Computed values

Calculations on Bi substituting for Sn in SnSiO4 (Cmmm) (1 in 8) with PBE0+D3(BJ) (remark: doubtful) yield a calculated widest gap near the Fermi level of 1.406 eV and a net spin moment of the cell of 1 μB.

Calculations on a Cu atom occupying a Zn lattice site (site 4 of 5) in MgZn₅S₆ (Cm) (substituted fraction x = 1/15) with HSE06 hybrid DFT yield a calculated widest gap near the Fermi level of 2.271 eV, a calculated gap between filled and empty levels of 0.950 eV, a net spin moment of the cell of 1 μB and a largest spin moment on one atom of 0.496 μB.

Calculations on a Sb atom occupying a Sn lattice site in SnSi₅Ge₆ (C2) (substituted fraction x = 1/4) with GFN1-xTB (tight binding) yield a calculated widest gap near the Fermi level of 0.307 eV and a calculated gap between filled and empty levels of 0.000 eV.

Calculations on a neutral Se vacancy in 1T-HfSe₂ ((0001)-oriented, in-plane biaxial strain of +0.8%, supercell size 27 atoms) with HSE06 hybrid DFT yield a calculated widest gap near the Fermi level of 0.949 eV, a calculated gap between filled and empty levels of 0.436 eV, a net spin moment of the cell of 2 μB and a largest spin moment on one atom of 0.216 μB. In the lab, undoped HfSe2 (CdI2 type, P-3m1) shows a band gap of 1.13 eV (indirect, optical absorption).

With DFT (PBE), we obtain for Al₃PAs₂ (Imm2) a calculated widest gap near the Fermi level of 1.475 eV and a calculated gap between filled and empty levels of 1.475 eV.

With HSE06@PBE, we obtain for a neutral O vacancy (site 3 of 6) in Hf₃ZrO₈ (Pmm2) (supercell size: 24 atoms) a calculated widest gap near the Fermi level of 3.517 eV and a calculated gap between filled and empty levels of 2.098 eV.

With r2SCAN meta-GGA, we obtain for Cs₃AlO₃ (P2₁/c) a calculated widest gap near the Fermi level of 3.134 eV and a calculated gap between filled and empty levels of 3.134 eV.

Calculations on calcite-type ScBO₃ with DFT-LDA yield a calculated widest gap near the Fermi level of 4.148 eV and a calculated gap between filled and empty levels of 4.148 eV.

With PBE0@PBE, we obtain for a neutral O vacancy (site 3 of 4) in HfZrO₄ (P2₁) (supercell size: 24 atoms) a calculated widest gap near the Fermi level of 3.822 eV and a calculated gap between filled and empty levels of 2.358 eV.

With r2SCAN meta-GGA, we obtain for a Cd atom occupying an Al lattice site in AlBN₂ (Pmc2₁) (substituted fraction x = 1/8) a calculated widest gap near the Fermi level of 3.991 eV and a calculated gap between filled and empty levels of 0.000 eV.

With DFT (PBEsol), we obtain for a neutral native Ta interstitial in Ta₂O₅ (Cmmm) (supercell size: 28 atoms) a calculated widest gap near the Fermi level of 1.846 eV and a calculated gap between filled and empty levels of 0.000 eV. Experiment gives undoped Ta2O5 (phase not stated) a band gap of 4.0 eV (approximate).

Calculations on HfTi₃O₈ (Cmmm) with HSE06 hybrid DFT yield a calculated widest gap near the Fermi level of 3.442 eV and a calculated gap between filled and empty levels of 3.442 eV.

With HSE06@PBE, we obtain for a neutral O vacancy in stishovite (SiO₂) (P4₂/mnm) (supercell size: 24 atoms) a calculated widest gap near the Fermi level of 4.844 eV and a calculated gap between filled and empty levels of 4.844 eV. Measurements on undoped SiO2 (P42/mnm) find an optical gap of 8.75 eV (single crystal, 290 K, optical absorption threshold).

With HSE06@PBE, we obtain for AlPS₄ (P-42c) a calculated widest gap near the Fermi level of 3.510 eV and a calculated gap between filled and empty levels of 3.510 eV.

With PW91, we obtain for neutral Sc on the Y site in Y₂Sc₂InN₅ (C2/m) (supercell size: 30 atoms) a calculated widest gap near the Fermi level of 0.785 eV and a calculated gap between filled and empty levels of 0.785 eV.

With HSE06 hybrid DFT, we obtain for Ca substituting for Y in LaYO3 (P3m1) (16.7% Ca) a calculated widest gap near the Fermi level of 5.328 eV, a calculated gap between filled and empty levels of 0.151 eV, a net spin moment of the cell of 0.995 μB and a largest spin moment on one atom of 0.095 μB.

With GLLB-SC, we obtain for a neutral O interstitial defect in AlB₅N₆ (Cm) (supercell size: 36 atoms) a calculated widest gap near the Fermi level of 3.146 eV and a calculated gap between filled and empty levels of 3.146 eV.

With DFT (PBEsol), we obtain for a neutral O vacancy in CaSeO₄ (I4₁/a) (supercell size: 24 atoms) a calculated widest gap near the Fermi level of 2.891 eV and a calculated gap between filled and empty levels of 2.891 eV.

Calculations on a neutral O vacancy (next to 1 Mg and 3 Zn) in MgZnO₂ (R3m) (supercell size: 28 atoms) with HSEsol yield a calculated widest gap near the Fermi level of 3.090 eV and a calculated gap between filled and empty levels of 3.090 eV. Experiment gives MgZnO2 (alloy, P63mc) a band gap of 4.5 eV (film).

With optB86b-vdW, we obtain for Al substituting for Zn in Cu2ZnSnS4 (I-4) (under -1.6% of biaxial strain in the (001) plane, 1 in 4) a calculated widest gap near the Fermi level of 0.324 eV and a calculated gap between filled and empty levels of 0.000 eV.

With r2SCAN meta-GGA, we obtain for Si substituting for P in zircon-type ScPO4 (I41/amd) (1 in 6) a calculated widest gap near the Fermi level of 4.897 eV and a calculated gap between filled and empty levels of 0.000 eV. When undoped ScPO4 (I41/amd) is measured, the optical gap is 7.0 eV (single crystal, excitonic).

Calculations on a Sn atom occupying an In lattice site in InAl₂P₃ (P3m1) (-2.4% equibiaxial strain in (0001) ∥ cubic {111}, replacing 1 in every 4) with DFT (PBEsol) yield a calculated widest gap near the Fermi level of 0.900 eV and a calculated gap between filled and empty levels of 0.000 eV.

With optB88-vdW, we obtain for a neutral S vacancy (site 6 of 6) in CdZn2S3 (P3m1) (36-atom cell) a calculated widest gap near the Fermi level of 1.330 eV and a calculated gap between filled and empty levels of 1.330 eV.

Calculations on SnGeO₄ (Cmmm) with HSE06@PBE yield a calculated widest gap near the Fermi level of 2.808 eV and a calculated gap between filled and empty levels of 2.808 eV.